DFT results

post-perovskite MgGeO₃, (100) in-plane biaxial strain of -0.5% by rigid-ion Morse (force field) => atomic volume 9.3 A^3/atom [experiment: unstrained MgGeO3 (C2/c): volume 10.88 Å³/atom (293 K, diffraction)]
Li2RaSnSe4 (I-42m) by DFT (PBEsol) => atomic volume 27.3 A^3/atom
rhombohedral SnHfO₃ (#160) by DFT-LDA (remark: doubtful: it includes the strain energy of another functional's geometry) => formation energy -2.90 eV atom⁻¹
rhombohedral Sn₇Se₅Te₂ (#166), using the Pb₇Se₅Te₂ cell parameters by r2SCAN meta-GGA => lowest q = 0 optical phonon frequency ν_opt (minus sign if imaginary) -83.02 1/cm
hexagonal TaRuCo (#194), -1.5% strain applied along the [0001] axis by HSE06 hybrid DFT => atomic volume 13.3 A^3/atom
orthorhombic SrSnS₂ (#26) by HSE06 hybrid DFT (remark: doubtful: it includes the strain energy of another functional's geometry) => formation energy -1.37 eV atom⁻¹
trigonal GeSi₆C (#156), (0001) in-plane biaxial strain of +0.5% by HSE06 hybrid DFT => atomic volume 18.0 A^3/atom
rhombohedral LiBiS₂ (#166), (0001) in-plane biaxial strain of +0.75% by DFT (PBEsol) => atomic volume 21.0 A^3/atom
trigonal Sr₂CaO₃ (#164), (0001) in-plane biaxial strain of +0.5% by GW (G₀W₀@HSE06) => computed energy band gap 5.70 eV
tetragonal TiAg₂Sb (#123) by PET-OMAD-S (machine-learned potential) => atomic volume 18.0 A^3/atom
β-Si₃N₄, +1% strain applied along the [0001] axis by r2SCAN meta-GGA => computed lowest direct bandgap 5.057 eV [experiment: unstrained Si3N4 (Fd-3m): band gap 5.05 eV]
monoclinic ordered CuInS₁.₅Te₀.₅ (#5), [100]–[010] shear strain: +2.4% by DFT (PBEsol) => total energy per atom referenced to zero strain 1.360 meV atom⁻¹, τ_shear 0.807 GPa
orthorhombic ordered Cd₀.₂₅Hg₀.₇₅Te (#38) by DFT (PBEsol) (remark: without LO-TO splitting) => highest optical phonon frequency at Γ 145 1/cm
cubic Zn₆Ag₂B (#225) by optB86b-vdW => formation energy 0.19 eV atom⁻¹
hexagonal BeO (#176), at a pressure of 1.5 GPa by r2SCAN meta-GGA => a-axis length 6.378 Å, length of lattice vector c 2.742 Å, crystal density 2.579 g/cm³, mean nearest-neighbour (NN) spacing 1.572 Å, shortest center-to-vertex distance in the O coordination polyhedron 1.572 Å, longest center-to-vertex distance in the O coordination polyhedron 1.735 Å [experiment: BeO (wurtzite, P63mc) at ambient pressure: density 3.03 g/cm³]
trigonal HfTaGaC (#164) by HSE06 hybrid DFT => electronic density of states near the Fermi level (within about 0.2 eV) 0.237 states/eV per atom, Hill shear modulus 125.2 GPa, E_VRH 304.4 GPa, C11 346.5 GPa, C12 89.17 GPa, C13 108.1 GPa